{"formula": "Sb₂Se₂Te", "case": "free-standing 2D crystal", "xc": "LDA", "calculated minimum direct band gap [eV]": 0.952}
{"formula": "titanium dioxide(B)", "case": "-1% (001) biaxial strain", "xc": "SevenNet-0 (machine-learned potential)", "cell volume per atom [A^3/atom]": 12.1, "experimental value": "unstrained TiO2 (P42/mnm): volume 10.39 Å³/atom (300 K, diffraction)"}
{"formula": "In₈TeSeS₆", "sg": "Cm", "case": "-1% (010) biaxial strain", "xc": "PET-OMat-S (machine-learned potential)", "cell volume per atom [A^3/atom]": 27.7}
{"formula": "PNbS₄", "sg": "I-4", "case": "-2% (001) biaxial strain", "xc": "GGA-PBE", "strain energy [meV per atom]": 0.816, "mean in-plane stress (negative in compression) [GPa]": -0.232}